Simulation summary

Zn3Al (C2/m), -1% biaxial strain in the (010) plane by HISS => calculated energy band gap 0.00 eV
MnPd2Pb (Fm-3m) by GGA-PBEsol => B_0 131 GPa
ordered AlP0.5Sb0.5 (C2/m) by HSE06 => density of states N(E) averaged over approximately E_F ± 0.2 eV 0.300 states/eV per atom, Fermi-surface average of v_F 9.960 10⁵ m/s
KB3S5 (P1), under uniaxial strain of +2.4% in the [010] direction, other dimensions fixed by evGW0@r2SCAN => calculated min. direct gap 4.743 eV
ordered Ge0.25Si0.75 (R-3), +1% uniaxial strain parallel to [0001] by Tersoff (force field) => cell volume per atom 19.0 Å3/atom
CaTiF6 (Fm-3m), under uniaxial strain of +2% in the [110] direction, other dimensions fixed by GGA-PBEsol => frequency of the lowest Γ-point optical mode (negative values denote imaginary frequencies) 40.04 cm⁻¹, mean clamped-ion dielectric constant 2.139, n_avg (long-wavelength limit, mean over directions) 1.463
AgCuCdSiS4 (I-4) by mBJ => calculated min. direct gap 1.712 eV
Ti3V3MoW2Co3 (Imm2) by rev-vdW-DF2 (remark: doubtful: it includes the strain energy of another functional's geometry) => mixing enthalpy with respect to F-43m TiVMoCo and F-43m TiVWCo 0.127 meV atom⁻¹
Cs2PtSSe (Imm2) by GGA-PBEsol => cell volume per atom 29.6 Å3/atom
Zn6SeTe5 (R3) by GGA-PBEsol => Debye temperature derived from elastic moduli 228.8 K
AgCuSb (F-43m), (001) in-plane biaxial strain of -4.5%, no out-of-plane cell relaxation by BEEF-vdW => frequency of the lowest Γ-point optical mode (negative values denote imaginary frequencies) 112.2 cm⁻¹
ordered In0.5Ga0.5S (R3m) by TASK (remark: doubtful) => electron band mass 0.27 mₑ
Ga2Te5 (I4/m) by HSE12 => cell volume per atom 32.5 Å3/atom
Mn2FePd (Pmm2), at 4 GPa by r²SCAN (remark: doubtful: the cells may be in different spin or electronic states, so their differences needn't come from the stated change) => density of states N(E) averaged over approximately E_F ± 0.2 eV 0.602 states/eV per atom, Fermi-surface average of v_F 3.739 10⁵ m/s
ZnYGaSe2STe (P1) by r²SCAN (remark: doubtful: it relaxed to a cell whose proportions differ from the given one's by over 8%) => harmonic average of the effective mass of holes over crystal directions 0.578 mₑ, Hill shear modulus 12.31 GPa, Young's modulus E in the Hill approximation 32.73 GPa, Poisson's ratio (Voigt–Reuss–Hill average) 0.329, v_L (polycrystal) 3.236 km s⁻¹
cubic perovskite CsCdCl3 by LAK => cell volume per atom 29.7 Å3/atom [experimental value: volume = 28.12 Å³/atom (diffraction)]